Simulation summary

We ran r2SCAN+rVV10 on Be2GeSiN4(100) surface (space group No. 82) and found that its surface energy is 4.03 J/m2. When SmCd2Pb (space group P4/mmm) is calculated with r2SCAN+rVV10, the volume is 24.9 Å³/atom. When the (0001) surface of Zr2Zn3Ga (space group R-3m) is calculated with RPBE, the adsorption energy of C by RPBE is 1.95 eV. We ran r2SCAN+U on LiMnC2O6 (space group No. 2) and found that its shear modulus is 45 GPa and its Young's modulus is 113 GPa. We ran r2SCAN on LiPt (space group P-6m2) and found that its formation energy is -0.64 eV/atom. When interstitial Li in MnCuAs (space group Pnma) is calculated with r2SCAN (remark: may include the filling of a band, with the framework broken), the binding energy of one added Li atom is -1.04 eV. We ran r2SCAN+rVV10 on stannite ZnCu2SiTe4 (space group No. 121) and found that its surface energy of the lowest termination of (001) is 0.404 J/m². When Ni4CaO8 (space group No. 166) is calculated with r2SCAN+U, the shear modulus is 59 GPa and the Young's modulus is 150 GPa. When HfAgKTe3(10-1) surface (space group No. 11) is calculated with r2SCAN+rVV10, the ionization potential is 2.89 eV. We ran r2SCAN+rVV10 on the (0001) surface of Ti3NbPb2C2 (space group P3m1) and found that its surface energy is 1.64 J/m2. When Zn2SrAs2 (space group No. 164) is calculated with r2SCAN, the density is 5.47 g/cm³, the energy above competing phases is -91 meV/atom and the cohesive energy is 2.91 eV/atom. We ran r2SCAN on the (001) surface of B11 TiAg (space group P4/nmm) (remark: on (001), O next to Ag, H to Ag and Ti) and found that its energy of H2O's fragments side by side in r2SCAN is 0.49 eV. We ran r2SCAN+rVV10 on ZnCd3Te4(102) surface (space group No. 121) and found that its ionization potential is 5.49 eV. We ran r2SCAN on Fe7Ge3 (space group No. 12) and found that its largest atomic moment is 2.80 μB, its magnetisation is 1.71 T, its size of the spin polarisation at Fermi level is 29 % and its lead of parallel spins over the best other order is 37 meV per magnetic atom. We ran an optimally tuned hybrid with spin-orbit coupling on wurtzite-kesterite ZnAg2SiS4 and found that its calculated band gap is 3.49 eV. Measurements on it find a band gap of 3.28 eV (monoclinic, direct). We ran r2SCAN on Sn3InNb12(122) surface (space group No. 47) and found that its work function is 3.99 eV. When AuRhNb6(210) surface (space group No. 200) is calculated with PBEsol, the surface energy is 2.62 J/m2. We ran r2SCAN on BaRh5Sb3 (space group Cmcm) and found that its volume is 20.5 Å³/atom. We ran r2SCAN+rVV10 on Ga3CuBa (space group No. 63) and found that its shear modulus is 33 GPa and its Young's modulus is 84 GPa. When Zr3Y4O12 (space group No. 2) is calculated with PBEsol ΔSCF, scaled to measurement, the estimated energy of Ce³⁺'s lowest 4f-5d absorption is 2.90 eV. When 2H-gallium(II) sulfide(0001) surface is calculated with band alignment (HSE06, as a correction to r2SCAN+rVV10), the margin for making hydrogen at pH 7 by HSE06 is 0.23 eV, the margin for making oxygen at pH 7 by HSE06 is 0.72 eV and the limiting margin for splitting neutral water by HSE06 at the most stable face is 0.23 eV. When Fe2LuBC(112) surface (space group No. 63) is calculated with r2SCAN, the surface energy is 1.95 J/m2. When Nd3WO6(BO3) (space group P63) is calculated with r2SCAN, the density is 7.05 g/cm³ and the energy above competing phases is -24 meV/atom. We ran HSE06 on Mg5CaP4 (space group No. 164) and found that its calculated least direct gap is 2.79 eV, its density is 2.32 g/cm³ and its energy above competing phases is 18 meV/atom. When zircon-type dysprosium chromate is calculated with r2SCAN+U, the bulk modulus is 144 GPa. We ran DD-r2SCANH with spin-orbit coupling on NaI3O8 (space group P-4) and found that its excess of the least direct gap over the band gap by DD-r2SCANH is 0.04 eV. When V3Sr2O9(010) surface (space group No. 9) is calculated with r2SCAN, the ionization potential is 5.01 eV. We ran HSE06 with spin-orbit coupling where it matters, over all directions on GaSb3O6 (space group No. 36) and found that its electron effective mass is 1.22 m_e. We ran r2SCAN on Pd3LaSi2 (space group No. 12) and found that its formation energy is -0.90 eV/atom. When a dilute V solute in ScTi4N6 (space group Cmcm) is calculated with r2SCAN, the heat of solution of V is -2.51 eV, the heat of solution of V at saturation is 0.20 eV and the change of volume by one atom of V is -1.7 Å³. We ran HSE06 on RuCsS2 (space group No. 15) and found that its calculated least direct gap is 1.29 eV and its calculated band gap with spin-orbit coupling is 1.14 eV. We ran r2SCAN+rVV10 on Ag2HgGeSeS3 (space group Cm) and found that its shear modulus is 14 GPa and its Young's modulus is 39 GPa.